Relaxed structures from a DFT study of Gd on Mo's site in MoS2 (R3m)

They can include metastable forms and reference structures, such as a clean host or a free molecule. Learned potentials proposed many of the starting structures, and made any amorphous part.

A periodic cell (GdMo15S32, charge -1), relaxed in r2SCAN+rVV10 with forces of up to 0.11 eV/Å left:
48
Lattice="6.3508 -3.6667 -6.1949 0 7.3333 -6.1949 6.3508 3.6667 6.1949" pbc="T T T"
S 6.355 -1.587 -7.786
S 4.76 0.979 -7.765
S 7.949 0.98 -7.764
S 3.224 3.629 -7.769
S 9.485 3.629 -7.768
S 6.354 3.664 -7.777
S 1.791 6.301 -7.799
S 10.92 6.302 -7.801
S 4.822 6.401 -7.767
S 7.887 6.401 -7.767
Mo 4.764 -0.807 -6.191
Mo 7.945 -0.807 -6.189
Mo 3.188 1.839 -6.198
Mo 9.521 1.839 -6.197
Mo 6.354 1.869 -6.198
Mo 1.671 4.526 -6.205
Mo 11.037 4.526 -6.206
Mo 4.795 4.569 -6.207
Mo 7.913 4.57 -6.207
Gd 0.003 7.327 -6.192
Mo 3.273 7.287 -6.198
Mo 9.436 7.287 -6.201
S 6.354 -1.584 -4.593
S 4.76 0.989 -4.622
S 7.949 0.99 -4.622
S 3.227 3.637 -4.635
S 9.481 3.638 -4.635
S 6.355 3.675 -4.631
S 1.8 6.299 -4.597
S 10.909 6.3 -4.598
S 4.826 6.396 -4.638
S 7.885 6.398 -4.639
S 7.939 4.579 -1.55
S 3.161 1.829 -1.528
S 6.353 1.842 -1.549
S 9.547 1.83 -1.53
S 4.769 4.579 -1.549
S 6.354 7.341 -1.54
Mo 6.354 -0.003 -0.007
Mo 4.758 2.746 0.006
Mo 7.949 2.747 0.004
Mo 6.354 5.502 0.001
S 3.16 1.824 1.532
S 9.548 1.825 1.529
S 6.354 7.353 1.522
S 6.355 1.836 1.553
S 4.768 4.585 1.557
S 7.941 4.585 1.555

A periodic cell (GdMo15S32, charge +1), relaxed in r2SCAN+rVV10:
48
Lattice="6.3508 -3.6667 -6.1949 0 7.3333 -6.1949 6.3508 3.6667 6.1949" pbc="T T T"
S 6.352 -1.616 -7.776
S 4.751 0.964 -7.754
S 7.953 0.964 -7.753
S 3.25 3.619 -7.789
S 9.453 3.619 -7.789
S 6.351 3.659 -7.773
S 1.805 6.297 -7.802
S 10.9 6.297 -7.803
Mo 4.753 -0.83 -6.188
Mo 7.953 -0.831 -6.188
Mo 3.173 1.843 -6.197
Mo 6.352 1.856 -6.195
Mo 1.754 4.515 -6.204
Mo 10.951 4.515 -6.205
Mo 4.792 4.574 -6.205
Mo 7.914 4.574 -6.206
Mo 3.304 7.307 -6.205
Mo 6.353 7.32 -6.203
Mo 9.401 7.306 -6.207
S 6.352 -1.616 -4.603
S 4.749 0.975 -4.628
S 7.956 0.974 -4.628
S 3.253 3.624 -4.614
S 9.451 3.624 -4.614
S 6.353 3.67 -4.633
S 1.82 6.291 -4.599
S 10.883 6.291 -4.6
S 4.832 6.401 -4.627
S 7.873 6.401 -4.627
S 4.828 -0.932 -1.584
S 7.875 -0.933 -1.585
S 4.776 4.594 -1.555
S 7.927 4.595 -1.555
S 3.168 1.828 -1.546
S 6.351 1.849 -1.546
S 9.536 1.828 -1.547
S 6.352 7.406 -1.523
Mo 4.748 2.758 0
Mo 7.957 2.758 -0.001
Mo 3.182 5.51 -0.002
Mo 6.352 5.531 -0.005
Gd 6.353 10.96 0.006
S 3.174 1.82 1.542
S 6.352 1.844 1.54
S 9.53 1.819 1.54
S 6.352 7.42 1.502
S 4.78 4.597 1.556
S 7.925 4.596 1.555

A periodic cell (GdMo15S32, atomic moments summing to 0.9 μB), relaxed in r2SCAN+rVV10 with forces of up to 0.13 eV/Å left:
48
Lattice="6.3508 -3.6667 -6.1949 0 7.3333 -6.1949 6.3508 3.6667 6.1949" pbc="T T T"
S 6.355 -1.595 -7.781
S 4.759 0.975 -7.759
S 7.951 0.975 -7.759
S 3.24 3.623 -7.779
S 9.468 3.623 -7.78
S 6.354 3.662 -7.773
S 1.808 6.295 -7.802
S 10.902 6.296 -7.803
Mo 4.759 -0.816 -6.189
Mo 7.95 -0.817 -6.189
Mo 3.182 1.841 -6.196
Mo 9.527 1.841 -6.196
Mo 6.354 1.864 -6.194
Mo 1.714 4.52 -6.203
Mo 10.995 4.52 -6.205
Mo 4.793 4.572 -6.204
Mo 7.915 4.573 -6.206
Mo 3.292 7.299 -6.202
Mo 6.354 7.327 -6.201
Mo 9.415 7.298 -6.205
S 6.354 -1.596 -4.6
S 4.756 0.983 -4.624
S 7.953 0.983 -4.624
S 3.243 3.631 -4.62
S 9.466 3.632 -4.622
S 6.355 3.674 -4.63
S 1.817 6.293 -4.596
S 10.89 6.293 -4.599
S 4.83 6.399 -4.631
S 7.88 6.398 -4.632
S 4.828 -0.934 -1.577
S 7.879 -0.934 -1.579
S 4.773 4.587 -1.551
S 7.936 4.587 -1.551
S 3.168 1.829 -1.538
S 6.354 1.845 -1.546
S 9.541 1.83 -1.538
S 6.355 7.372 -1.531
Mo 4.753 2.753 0.003
Mo 7.955 2.753 0.003
Mo 6.354 5.516 -0.001
Gd 6.354 10.972 0.001
S 3.169 1.823 1.537
S 6.355 1.84 1.547
S 9.54 1.822 1.535
S 6.353 7.384 1.514
S 4.774 4.591 1.556
S 7.935 4.591 1.556

A periodic cell (GdMo15S32, atomic moments summing to 2.6 μB), relaxed in r2SCAN+rVV10 with forces of up to 0.14 eV/Å left:
48
Lattice="6.3508 -3.6667 -6.1949 0 7.3333 -6.1949 6.3508 3.6667 6.1949" pbc="T T T"
Gd 6.355 3.667 -12.38
S 6.354 -1.595 -7.809
S 4.758 0.977 -7.766
S 7.951 0.977 -7.767
S 3.227 3.633 -7.773
S 9.482 3.633 -7.774
S 6.354 3.662 -7.772
S 1.795 6.307 -7.815
S 10.916 6.308 -7.817
Mo 4.754 -0.799 -6.194
Mo 7.954 -0.799 -6.194
Mo 3.177 1.839 -6.198
Mo 6.354 1.859 -6.197
Mo 1.685 4.519 -6.2
Mo 11.023 4.519 -6.202
Mo 4.794 4.575 -6.202
Mo 7.915 4.575 -6.202
Mo 3.288 7.28 -6.201
Mo 9.421 7.28 -6.202
S 6.354 -1.587 -4.575
S 4.755 0.984 -4.623
S 7.954 0.984 -4.623
S 3.229 3.635 -4.625
S 9.481 3.635 -4.626
S 6.355 3.669 -4.63
S 1.807 6.299 -4.577
S 10.902 6.299 -4.578
S 4.827 6.397 -4.623
S 7.882 6.397 -4.624
S 4.825 -0.936 -1.581
S 7.883 -0.936 -1.58
S 6.354 1.84 -1.56
S 4.775 4.578 -1.557
S 7.934 4.579 -1.556
S 3.16 1.83 -1.533
S 9.548 1.83 -1.534
S 6.355 7.354 -1.539
Mo 6.354 0.001 -0.004
Mo 4.767 2.749 0
Mo 7.942 2.749 0
Mo 3.18 5.505 -0.003
Mo 6.354 5.509 -0.003
S 3.16 1.825 1.529
S 9.548 1.825 1.528
S 6.354 7.363 1.524
S 6.355 1.838 1.559
S 4.775 4.581 1.556
S 7.933 4.581 1.556

A periodic cell (GdMo15S32, charge -3), relaxed in r2SCAN+rVV10 with forces of up to 0.11 eV/Å left:
48
Lattice="6.3508 -3.6667 -6.1949 0 7.3333 -6.1949 6.3508 3.6667 6.1949" pbc="T T T"
Gd 6.355 3.67 -12.375
S 6.354 -1.627 -7.829
S 4.766 0.958 -7.768
S 7.942 0.959 -7.768
S 3.215 3.647 -7.768
S 9.494 3.648 -7.767
S 6.354 3.666 -7.774
S 1.767 6.321 -7.822
S 10.943 6.322 -7.822
S 4.805 6.402 -7.763
S 7.904 6.402 -7.763
Mo 4.753 -0.829 -6.197
Mo 7.955 -0.829 -6.197
Mo 3.197 1.845 -6.202
Mo 9.512 1.845 -6.202
Mo 6.354 1.86 -6.203
Mo 1.661 4.532 -6.198
Mo 11.048 4.533 -6.198
Mo 4.791 4.572 -6.202
Mo 7.918 4.572 -6.202
Mo 3.261 7.303 -6.195
Mo 6.355 7.318 -6.199
Mo 9.448 7.304 -6.196
S 6.354 -1.608 -4.554
S 4.765 0.965 -4.631
S 7.943 0.966 -4.631
S 3.219 3.643 -4.632
S 9.49 3.643 -4.632
S 6.355 3.668 -4.633
S 1.782 6.31 -4.559
S 10.927 6.311 -4.559
S 4.811 6.399 -4.633
S 7.899 6.399 -4.633
S 6.354 1.834 -1.551
S 4.767 4.585 -1.552
S 7.942 4.586 -1.552
S 3.166 1.827 -1.534
S 9.542 1.827 -1.534
S 6.354 7.353 -1.536
Mo 4.763 2.75 -0.001
Mo 7.945 2.75 -0.001
Mo 6.354 5.508 -0.002
S 3.163 1.826 1.527
S 6.354 1.833 1.55
S 9.545 1.826 1.526
S 4.764 4.587 1.549
S 7.944 4.587 1.548
S 6.354 7.357 1.524

A periodic cell (GdMo15S32, charge -2, atomic moments summing to 0.8 μB), relaxed in r2SCAN+rVV10 with forces of up to 0.13 eV/Å left:
48
Lattice="6.3508 -3.6667 -6.1949 0 7.3333 -6.1949 6.3508 3.6667 6.1949" pbc="T T T"
S 6.354 -1.597 -7.822
S 4.763 0.973 -7.772
S 7.946 0.974 -7.77
S 3.221 3.637 -7.773
S 9.486 3.637 -7.772
S 6.354 3.666 -7.779
S 1.787 6.307 -7.824
S 10.922 6.307 -7.828
S 4.816 6.4 -7.769
S 7.891 6.399 -7.77
Mo 4.757 -0.818 -6.205
Mo 7.947 -0.816 -6.202
Mo 3.191 1.843 -6.204
Mo 9.515 1.843 -6.201
Mo 6.353 1.866 -6.203
Mo 1.665 4.53 -6.21
Mo 11.041 4.529 -6.209
Mo 4.793 4.571 -6.207
Mo 7.914 4.571 -6.207
Mo 3.267 7.295 -6.205
Mo 6.354 7.324 -6.204
Mo 9.44 7.296 -6.208
S 6.351 -1.603 -4.59
S 4.761 0.974 -4.633
S 7.944 0.975 -4.63
S 3.22 3.641 -4.638
S 9.486 3.643 -4.636
S 6.353 3.671 -4.634
S 1.785 6.308 -4.591
S 10.923 6.311 -4.594
S 4.816 6.398 -4.64
S 7.893 6.399 -4.64
S 6.352 1.837 -1.555
S 4.766 4.584 -1.553
S 7.939 4.584 -1.556
S 3.164 1.83 -1.538
S 9.541 1.829 -1.542
S 6.353 7.346 -1.545
Mo 4.76 2.749 -0.003
Mo 7.945 2.749 -0.005
Mo 6.353 5.505 -0.005
S 3.158 1.824 1.522
S 6.354 1.835 1.547
S 9.547 1.825 1.519
S 4.766 4.586 1.549
S 7.942 4.586 1.547
S 6.354 7.358 1.517
Gd 6.353 3.664 6.177

A periodic cell (GdMo31S64, charge -1), relaxed in r2SCAN+rVV10:
96
Lattice="-12.7017 0 0 -6.3508 -11 0 -6.3508 -3.6667 12.3898" pbc="T T T"
Gd -6.351 -10.996 0.01
Mo -14.291 -8.245 0.001
Mo -11.113 -8.245 0.001
Mo -7.947 -8.143 0.001
Mo -4.755 -8.141 0.001
Mo -12.702 -5.494 0
Mo -6.351 -5.461 -0.001
Mo -11.031 -2.803 0
Mo -1.669 -2.803 0
Mo -9.433 -0.039 0
Mo -3.268 -0.037 0
S -15.89 -9.169 1.532
S -9.515 -9.168 1.532
S -12.702 -3.648 1.531
S -12.702 -9.157 1.555
S -6.351 -8.927 1.607
S -14.286 -6.413 1.556
S -11.118 -6.413 1.555
S -7.95 -6.349 1.564
S -4.751 -6.349 1.564
S -9.48 -3.7 1.563
S -6.351 -3.66 1.573
S -3.221 -3.7 1.563
S -10.912 -1.027 1.605
S -1.789 -1.027 1.608
S -7.88 -0.932 1.563
S -4.821 -0.931 1.563
S -19.053 -10.995 4.632
S -15.875 -10.997 4.636
S -12.702 -10.996 4.638
S -9.528 -10.997 4.636
S -17.465 -8.243 4.636
S -14.291 -8.246 4.633
S -11.112 -8.246 4.634
S -7.938 -8.243 4.637
S -15.878 -5.495 4.639
S -12.701 -5.493 4.634
S -9.525 -5.495 4.639
S -6.351 -5.495 4.643
S -14.291 -2.746 4.637
S -11.112 -2.746 4.637
S -7.939 -2.745 4.642
S -4.763 -2.745 4.642
Mo -19.052 -12.829 6.189
Mo -15.878 -12.828 6.193
Mo -12.702 -12.828 6.196
Mo -9.526 -12.828 6.193
Mo -17.464 -10.079 6.188
Mo -14.29 -10.079 6.19
Mo -11.114 -10.079 6.19
Mo -7.939 -10.079 6.188
Mo -15.877 -7.329 6.19
Mo -12.702 -7.329 6.185
Mo -9.527 -7.329 6.19
Mo -6.351 -7.329 6.193
Mo -14.289 -4.579 6.19
Mo -11.114 -4.578 6.19
Mo -7.939 -4.579 6.196
Mo -4.762 -4.579 6.196
S -19.052 -10.995 7.742
S -15.877 -10.994 7.747
S -12.702 -10.99 7.745
S -9.527 -10.994 7.747
S -17.464 -8.246 7.746
S -14.288 -8.244 7.741
S -11.116 -8.244 7.741
S -7.94 -8.246 7.746
S -15.873 -5.498 7.745
S -12.701 -5.497 7.741
S -9.53 -5.498 7.745
S -14.288 -2.746 7.747
S -11.115 -2.746 7.747
S -6.351 -5.496 7.751
S -7.939 -2.744 7.752
S -4.763 -2.744 7.752
S -19.053 -12.822 10.835
S -12.702 -12.603 10.795
S -20.636 -10.081 10.835
S -17.469 -10.081 10.835
S -14.299 -10.019 10.826
S -11.104 -10.018 10.825
S -15.832 -7.365 10.824
S -9.57 -7.365 10.825
S -12.701 -7.327 10.815
S -17.272 -4.689 10.793
S -8.131 -4.688 10.791
S -14.234 -4.598 10.824
S -11.169 -4.598 10.825
S -22.241 -12.834 10.86
S -15.866 -12.834 10.86
S -19.053 -7.316 10.859
Mo -19.052 -14.663 12.388
Mo -15.875 -9.159 12.388
Mo -9.527 -9.16 12.388
Mo -14.261 -6.427 12.388
Mo -11.142 -6.427 12.388

A periodic cell (GdMo31S64, charge -3), relaxed in r2SCAN+rVV10:
96
Lattice="-12.7017 0 0 -6.3508 -11 0 -6.3508 -3.6667 12.3898" pbc="T T T"
Gd -19.053 -10.995 0.021
Mo -14.29 -8.247 0.005
Mo -11.114 -8.247 0.005
Mo -7.952 -8.164 0.007
Mo -4.75 -8.164 0.008
Mo -12.702 -5.496 0.005
Mo -9.513 -5.488 0.002
Mo -6.351 -5.472 0.003
Mo -3.189 -5.489 0.003
Mo -11.049 -2.799 0.007
Mo -7.917 -2.759 0.003
Mo -4.787 -2.76 0.003
Mo -1.654 -2.8 0.007
Mo -9.448 -0.027 0.008
Mo -6.352 -0.012 0.003
Mo -3.255 -0.027 0.007
S -15.887 -9.169 1.539
S -9.517 -9.17 1.539
S -12.702 -3.653 1.539
S -12.702 -9.165 1.556
S -6.35 -8.957 1.65
S -14.29 -6.413 1.556
S -11.114 -6.413 1.556
S -7.945 -6.37 1.569
S -4.756 -6.369 1.569
S -9.491 -3.69 1.569
S -6.352 -3.665 1.571
S -3.211 -3.692 1.568
S -10.936 -1.016 1.649
S -1.765 -1.016 1.647
S -7.897 -0.931 1.569
S -4.806 -0.931 1.568
S -19.052 -10.997 4.629
S -15.875 -10.998 4.635
S -12.701 -10.997 4.634
S -9.527 -10.998 4.635
S -17.463 -8.246 4.635
S -14.29 -8.248 4.63
S -11.113 -8.248 4.63
S -7.939 -8.246 4.635
S -15.877 -5.498 4.634
S -12.701 -5.497 4.63
S -9.526 -5.498 4.635
S -6.351 -5.497 4.639
S -14.289 -2.749 4.635
S -11.113 -2.749 4.635
S -7.938 -2.748 4.638
S -4.763 -2.748 4.639
Mo -15.877 -12.831 6.191
Mo -12.702 -12.83 6.194
Mo -17.465 -10.081 6.189
Mo -14.289 -10.08 6.189
Mo -11.114 -10.079 6.189
Mo -7.939 -10.081 6.189
Mo -15.876 -7.33 6.189
Mo -12.701 -7.331 6.186
Mo -9.528 -7.331 6.189
Mo -6.351 -7.33 6.191
Mo -14.289 -4.582 6.189
Mo -11.115 -4.581 6.189
Mo -7.94 -4.581 6.194
Mo -4.762 -4.582 6.194
Mo -12.702 -1.831 6.189
Mo -3.176 -1.831 6.191
S -19.053 -10.997 7.745
S -15.877 -10.997 7.748
S -12.702 -10.992 7.745
S -9.527 -10.997 7.748
S -17.464 -8.247 7.747
S -14.287 -8.247 7.744
S -11.116 -8.246 7.744
S -7.939 -8.247 7.748
S -15.873 -5.5 7.745
S -12.702 -5.5 7.744
S -9.531 -5.5 7.745
S -14.289 -2.748 7.747
S -11.114 -2.748 7.748
S -6.351 -5.497 7.753
S -7.938 -2.748 7.753
S -4.764 -2.748 7.753
S -19.052 -12.83 10.843
S -12.7 -12.638 10.766
S -20.64 -10.081 10.843
S -17.465 -10.081 10.843
S -14.293 -10.04 10.829
S -11.108 -10.04 10.83
S -15.844 -7.353 10.829
S -9.558 -7.355 10.83
S -12.702 -7.331 10.825
S -17.299 -4.675 10.766
S -8.102 -4.675 10.768
S -14.252 -4.596 10.83
S -11.152 -4.596 10.831
S -22.238 -12.837 10.865
S -15.866 -12.837 10.865
S -19.052 -7.318 10.865

A periodic cell (GdMo31S64, charge -2, atomic moments summing to 0.8 μB), relaxed in r2SCAN+rVV10 with forces of up to 0.11 eV/Å left:
96
Lattice="-12.7017 0 0 -6.3508 -11 0 -6.3508 -3.6667 12.3898" pbc="T T T"
Gd -6.351 -10.995 0.008
Mo -14.29 -8.246 0.002
Mo -11.114 -8.246 0.002
Mo -7.952 -8.152 0.002
Mo -4.752 -8.151 0.002
Mo -12.702 -5.495 0.002
Mo -9.521 -5.492 -0.001
Mo -6.351 -5.466 0
Mo -3.181 -5.492 0
Mo -11.04 -2.802 0.001
Mo -7.914 -2.76 0
Mo -4.788 -2.759 0
Mo -1.661 -2.803 0.001
Mo -9.439 -0.032 0.001
Mo -6.351 -0.002 0
Mo -3.262 -0.03 0.001
S -15.889 -9.168 1.534
S -9.517 -9.168 1.534
S -12.702 -3.65 1.534
S -12.702 -9.16 1.556
S -6.351 -8.94 1.622
S -14.288 -6.413 1.556
S -11.116 -6.413 1.555
S -7.948 -6.358 1.565
S -4.755 -6.357 1.566
S -9.486 -3.696 1.565
S -6.351 -3.662 1.571
S -3.216 -3.695 1.565
S -10.923 -1.022 1.621
S -1.779 -1.022 1.623
S -7.888 -0.931 1.565
S -4.813 -0.931 1.565
S -19.053 -10.996 4.627
S -15.876 -10.997 4.633
S -12.702 -10.997 4.634
S -9.528 -10.997 4.633
S -17.465 -8.244 4.633
S -14.291 -8.247 4.629
S -11.113 -8.247 4.629
S -7.939 -8.244 4.633
S -15.878 -5.495 4.634
S -12.702 -5.494 4.629
S -9.526 -5.495 4.634
S -6.351 -5.496 4.638
S -14.291 -2.747 4.633
S -11.113 -2.747 4.633
S -7.938 -2.746 4.638
S -4.764 -2.746 4.638
Mo -19.053 -12.829 6.186
Mo -15.877 -12.829 6.19
Mo -12.702 -12.828 6.193
Mo -9.526 -12.829 6.19
Mo -17.465 -10.079 6.186
Mo -14.29 -10.079 6.186
Mo -11.114 -10.079 6.187
Mo -7.939 -10.08 6.186
Mo -15.877 -7.33 6.186
Mo -12.702 -7.329 6.182
Mo -9.527 -7.33 6.186
Mo -6.351 -7.33 6.19
Mo -14.289 -4.58 6.187
Mo -11.115 -4.58 6.187
Mo -7.939 -4.58 6.193
Mo -4.762 -4.58 6.193
S -19.053 -10.996 7.741
S -15.877 -10.995 7.744
S -12.702 -10.99 7.742
S -9.527 -10.995 7.744
S -17.464 -8.246 7.744
S -14.288 -8.245 7.739
S -11.117 -8.245 7.739
S -7.94 -8.246 7.744
S -15.873 -5.499 7.742
S -12.702 -5.499 7.739
S -9.531 -5.499 7.742
S -14.289 -2.747 7.744
S -11.115 -2.747 7.744
S -6.351 -5.497 7.75
S -7.939 -2.746 7.75
S -4.763 -2.746 7.75
S -19.053 -12.825 10.837
S -12.702 -12.613 10.777
S -20.638 -10.081 10.837
S -17.468 -10.08 10.837
S -14.297 -10.027 10.825
S -11.106 -10.026 10.826
S -15.837 -7.36 10.825
S -9.566 -7.36 10.825
S -12.702 -7.328 10.819
S -17.28 -4.685 10.777
S -8.123 -4.685 10.775
S -14.241 -4.598 10.825
S -11.162 -4.597 10.825
S -22.239 -12.834 10.86
S -15.868 -12.834 10.859
S -19.053 -7.318 10.859

A periodic cell (GdMo15S32, net moment 1 μB), relaxed in HSE06 with forces of up to 0.14 eV/Å left:
48
Lattice="6.3508 -3.6667 -6.1949 0 7.3333 -6.1949 6.3508 3.6667 6.1949" pbc="T T T"
S 6.353 -1.583 -7.776
S 3.239 3.626 -7.757
S 9.467 3.623 -7.759
S 6.353 3.664 -7.755
S 1.818 6.295 -7.794
S 10.883 6.29 -7.794
S 4.831 6.4 -7.75
S 7.872 6.395 -7.76
S 4.76 0.984 -7.744
S 7.953 0.98 -7.744
Mo 4.766 -0.793 -6.194
Mo 7.951 -0.803 -6.194
Mo 3.184 1.84 -6.195
Mo 6.358 1.867 -6.195
Mo 1.715 4.52 -6.203
Mo 10.994 4.508 -6.204
Mo 4.797 4.57 -6.201
Mo 7.911 4.57 -6.202
Mo 3.296 7.293 -6.202
Mo 9.392 7.283 -6.203
S 6.354 -1.581 -4.612
S 4.758 0.989 -4.641
S 7.957 0.985 -4.642
S 3.241 3.629 -4.639
S 9.466 3.627 -4.639
S 6.354 3.671 -4.646
S 1.827 6.29 -4.606
S 10.871 6.283 -4.607
S 4.833 6.399 -4.649
S 7.871 6.393 -4.64
S 3.169 1.833 -1.516
S 6.356 1.845 -1.534
S 9.547 1.827 -1.512
S 4.776 4.588 -1.534
S 7.938 4.587 -1.534
S 6.351 7.368 -1.512
Mo 6.359 -0.003 -0.005
Mo 4.764 2.754 0.001
Mo 7.95 2.754 0.001
Mo 3.179 5.506 -0.001
Mo 6.359 5.51 0
Gd 6.347 10.972 0.001
S 3.167 1.826 1.51
S 6.357 1.841 1.535
S 9.548 1.819 1.506
S 4.777 4.589 1.539
S 7.938 4.588 1.539
S 6.351 7.378 1.496

A periodic cell (GdMo15S32, charge -1), relaxed in HSE06:
48
Lattice="6.3508 -3.6667 -6.1949 0 7.3333 -6.1949 6.3508 3.6667 6.1949" pbc="T T T"
S 6.354 -1.57 -7.767
S 6.354 3.667 -7.758
S 1.808 6.294 -7.781
S 10.902 6.294 -7.783
S 4.757 0.986 -7.746
S 7.951 0.986 -7.746
S 3.225 3.628 -7.747
S 9.484 3.628 -7.748
S 4.828 6.401 -7.746
S 7.88 6.4 -7.748
Mo 4.761 -0.799 -6.193
Mo 7.948 -0.799 -6.192
Mo 3.187 1.838 -6.196
Mo 9.522 1.838 -6.196
Mo 6.355 1.871 -6.197
Mo 1.672 4.52 -6.203
Mo 11.038 4.52 -6.204
Mo 4.797 4.568 -6.204
Mo 7.913 4.568 -6.205
Mo 3.284 7.285 -6.199
Mo 9.425 7.285 -6.202
S 3.228 3.633 -4.652
S 9.481 3.634 -4.653
S 4.831 6.396 -4.655
S 7.88 6.396 -4.656
S 6.354 -1.57 -4.617
S 4.757 0.992 -4.642
S 7.951 0.992 -4.641
S 6.355 3.674 -4.649
S 1.814 6.292 -4.617
S 10.894 6.292 -4.617
S 3.161 1.83 -1.51
S 6.353 1.844 -1.531
S 9.546 1.83 -1.512
S 4.768 4.58 -1.531
S 7.939 4.581 -1.531
S 6.354 7.341 -1.521
Mo 6.355 -0.001 -0.006
Mo 4.76 2.747 0.004
Mo 7.948 2.748 0.003
Mo 6.355 5.498 0.001
Gd 6.354 10.986 -0.001
S 3.159 1.823 1.51
S 6.355 1.838 1.536
S 9.548 1.823 1.508
S 4.769 4.584 1.538
S 7.94 4.583 1.537
S 6.354 7.35 1.505

A periodic cell (GdMo15S32, charge -2, net moment 1 μB), relaxed in HSE06:
48
Lattice="6.3508 -3.6667 -6.1949 0 7.3333 -6.1949 6.3508 3.6667 6.1949" pbc="T T T"
S 6.353 -1.588 -7.8
S 4.759 0.977 -7.752
S 7.947 0.978 -7.752
S 3.22 3.637 -7.753
S 9.487 3.637 -7.752
S 6.353 3.668 -7.759
S 1.796 6.302 -7.806
S 10.911 6.303 -7.808
S 4.819 6.401 -7.749
S 7.888 6.401 -7.749
Mo 4.755 -0.812 -6.205
Mo 7.951 -0.812 -6.204
Mo 3.189 1.842 -6.204
Mo 9.518 1.842 -6.203
Mo 6.354 1.865 -6.204
Mo 1.663 4.521 -6.208
Mo 11.045 4.522 -6.208
Mo 4.793 4.57 -6.207
Mo 7.916 4.57 -6.207
Mo 3.275 7.295 -6.206
Mo 9.433 7.297 -6.207
S 4.759 0.978 -4.652
S 7.948 0.979 -4.652
S 3.221 3.638 -4.656
S 9.486 3.639 -4.656
S 6.354 3.671 -4.655
S 4.82 6.399 -4.659
S 7.889 6.4 -4.66
S 6.353 -1.589 -4.609
S 1.798 6.301 -4.607
S 10.908 6.302 -4.606
S 3.165 1.831 -1.52
S 6.352 1.84 -1.537
S 9.539 1.831 -1.522
S 4.765 4.585 -1.537
S 7.939 4.586 -1.538
S 6.352 7.344 -1.526
Mo 6.354 -0.006 -0.01
Mo 4.761 2.75 -0.005
Mo 7.945 2.751 -0.006
Mo 6.353 5.501 -0.006
Gd 6.353 10.987 -0.013
S 3.16 1.825 1.501
S 6.354 1.838 1.527
S 9.546 1.826 1.499
S 4.766 4.586 1.529
S 7.941 4.586 1.528
S 6.353 7.352 1.499

A periodic cell (GdMo15S32, charge -3), relaxed in HSE06:
48
Lattice="6.3508 -3.6667 -6.1949 0 7.3333 -6.1949 6.3508 3.6667 6.1949" pbc="T T T"
Gd 6.355 3.67 -12.375
S 6.354 -1.617 -7.813
S 6.354 3.667 -7.753
S 1.775 6.315 -7.806
S 10.933 6.316 -7.806
S 4.763 0.961 -7.747
S 7.944 0.961 -7.747
S 3.216 3.645 -7.747
S 9.492 3.646 -7.747
S 4.806 6.404 -7.741
S 7.902 6.403 -7.741
Mo 4.746 -0.828 -6.198
Mo 7.963 -0.828 -6.198
Mo 3.195 1.843 -6.201
Mo 9.515 1.843 -6.201
Mo 6.355 1.859 -6.202
Mo 1.66 4.523 -6.198
Mo 11.049 4.523 -6.198
Mo 4.791 4.571 -6.201
Mo 7.918 4.571 -6.201
Mo 3.265 7.31 -6.196
Mo 6.355 7.321 -6.199
Mo 9.445 7.31 -6.196
S 4.763 0.966 -4.651
S 7.946 0.967 -4.651
S 3.22 3.64 -4.651
S 9.489 3.64 -4.651
S 6.354 3.666 -4.653
S 4.813 6.4 -4.654
S 7.897 6.4 -4.653
S 6.354 -1.598 -4.572
S 1.792 6.303 -4.576
S 10.918 6.304 -4.576
S 3.17 1.831 -1.516
S 6.353 1.836 -1.533
S 9.537 1.831 -1.517
S 4.766 4.587 -1.534
S 7.942 4.587 -1.534
S 6.353 7.35 -1.517
Mo 4.766 2.752 -0.002
Mo 7.942 2.752 -0.002
Mo 6.355 5.503 -0.002
S 3.167 1.829 1.507
S 6.354 1.835 1.532
S 9.541 1.829 1.507
S 4.764 4.588 1.531
S 7.944 4.588 1.531
S 6.354 7.352 1.504

A periodic cell (GdMo15S32, charge +1), relaxed in HSE06 with forces of up to 0.13 eV/Å left:
48
Lattice="6.3508 -3.6667 -6.1949 0 7.3333 -6.1949 6.3508 3.6667 6.1949" pbc="T T T"
S 6.352 -1.584 -7.762
S 3.261 3.612 -7.774
S 9.443 3.612 -7.775
S 6.351 3.659 -7.756
S 1.843 6.278 -7.782
S 10.863 6.28 -7.782
S 4.837 6.397 -7.762
S 7.866 6.397 -7.764
S 4.75 0.973 -7.739
S 7.954 0.972 -7.739
Mo 4.751 -0.817 -6.191
Mo 7.955 -0.818 -6.191
Mo 6.352 1.858 -6.196
Mo 1.772 4.502 -6.203
Mo 10.933 4.502 -6.205
Mo 4.794 4.572 -6.203
Mo 7.91 4.573 -6.204
Mo 3.321 7.311 -6.204
Mo 6.352 7.321 -6.201
Mo 9.381 7.31 -6.207
S 6.352 -1.585 -4.624
S 4.748 0.98 -4.646
S 7.957 0.98 -4.646
S 3.263 3.616 -4.627
S 9.441 3.617 -4.628
S 6.352 3.668 -4.647
S 1.856 6.273 -4.62
S 10.848 6.273 -4.622
S 4.84 6.397 -4.641
S 7.865 6.397 -4.642
S 3.172 1.829 -1.527
S 6.351 1.849 -1.526
S 9.532 1.83 -1.527
S 4.778 4.595 -1.537
S 7.925 4.595 -1.537
S 6.352 7.41 -1.498
Mo 4.747 2.762 0
Mo 7.957 2.761 -0.001
Mo 3.184 5.509 -0.001
Mo 6.353 5.53 -0.003
Mo 9.521 5.508 -0.001
Gd 6.353 10.963 0.004
S 3.175 1.822 1.521
S 6.352 1.845 1.521
S 9.53 1.821 1.519
S 4.78 4.598 1.538
S 7.924 4.597 1.538
S 6.351 7.423 1.479
